Computed values

We ran r2SCAN on orthorhombic Lu2AlSi2 (Immm, #71) and found that its crystallographic density Dx is 7.621 g/cm³, its mean NN distance is 2.632 angstrom, its lattice parameter a is 3.998 angstrom, its cell parameter along the b axis is 5.624 angstrom, its unit-cell edge length c is 8.395 angstrom and its average Lu-site bond length (15 nearest neighbors) is 3.203 angstrom. Experiment gives it a = 4.001, b = 5.662, c = 8.416 Å (diffraction, on the paper's own axes).
We ran r2SCAN on SrPt4Ag (F-43m) and found that its crystallographic density Dx is 14.59 g/cm³, its mean NN distance is 2.848 angstrom, its lattice parameter a is 7.630 angstrom and its average Sr-site bond length (16 nearest neighbors) is 3.199 angstrom.
We ran PBEsol on HgZrPd (P4/nmm) and found that its crystallographic density Dx is 11.61 g/cm³, its mean NN distance is 2.831 angstrom, its lattice parameter a is 3.412 angstrom, its unit-cell edge length c is 9.782 angstrom and its average Zr-site bond length (14 nearest neighbors) is 3.106 angstrom.
We ran r2SCAN on orthorhombic LaTiC (Pmmn, #59) and found that its crystallographic density Dx is 5.247 g/cm³, its mean NN distance is 2.280 angstrom, its lattice parameter a is 3.403 angstrom, its cell parameter along the b axis is 4.251 angstrom, its unit-cell edge length c is 8.697 angstrom and its average Ti-site bond length (4 nearest neighbors) is 2.145 angstrom.
We ran r2SCAN on cubic Ti2PdAg (Fm-3m, #225) and found that its crystallographic density Dx is 7.734 g/cm³, its mean NN distance is 2.786 angstrom, its lattice parameter a is 6.433 angstrom and its average Ti-site bond length (8 nearest neighbors) is 2.786 angstrom.
We ran r2SCAN on Ga3Al3N2As4 (P3m1) and found that its crystallographic density Dx is 4.557 g/cm³, its mean NN distance is 2.201 angstrom, its lattice parameter a is 3.761 angstrom, its unit-cell edge length c is 18.38 angstrom and its avg. 1NN shell distance (Ga site) is 2.257 angstrom.
When trigonal InB3P3As (P3m1, #156) is calculated with r2SCAN, the crystallographic density Dx is 4.181 g/cm³, the mean NN distance is 2.038 angstrom, the lattice parameter a is 3.197 angstrom, the unit-cell edge length c is 14.14 angstrom and the average B-site bond length (4 nearest neighbors) is 1.981 angstrom.
When monoclinic La4BiAsSb2 (P2/m, #10) is calculated with r2SCAN, the crystallographic density Dx is 6.551 g/cm³, the mean NN distance is 3.217 angstrom, the lattice parameter a is 7.957 angstrom, the cell parameter along the b axis is 4.591 angstrom, the unit-cell edge length c is 7.969 angstrom and the lattice parameter β (conventional cell) is 109.4 degrees.
We ran PBEsol on monoclinic ScNbO4 (scandium niobate) (C2/c, #15) and found that its crystallographic density Dx is 5.160 g/cm³, its mean NN distance is 1.929 angstrom, its lattice parameter a is 6.804 angstrom, its cell parameter along the b axis is 10.49 angstrom, its unit-cell edge length c is 4.935 angstrom and its lattice parameter β (conventional cell) is 132.5 degrees.
When tetragonal BaRhIrSi2 (I-4m2, #119) is calculated with r2SCAN, the crystallographic density Dx is 7.877 g/cm³, the mean NN distance is 2.583 angstrom, the lattice parameter a is 4.110 angstrom, the unit-cell edge length c is 12.20 angstrom and the average Si-site bond length (4 nearest neighbors) is 2.363 angstrom.
We ran r2SCAN on InGa3As2Bi2 (Amm2) and found that its crystallographic density Dx is 6.454 g/cm³, its mean NN distance is 2.589 angstrom, its lattice parameter a is 4.329 angstrom, its cell parameter along the b axis is 8.599 angstrom, its unit-cell edge length c is 12.33 angstrom and its average Bi-site bond length (4 nearest neighbors) is 2.740 angstrom.
We ran r2SCAN on MgHgZn3S5 (R3m) and found that its crystallographic density Dx is 4.514 g/cm³, its mean NN distance is 2.366 angstrom, its lattice parameter a is 3.909 angstrom, its unit-cell edge length c is 48.48 angstrom and its average Mg-site bond length (4 nearest neighbors) is 2.426 angstrom.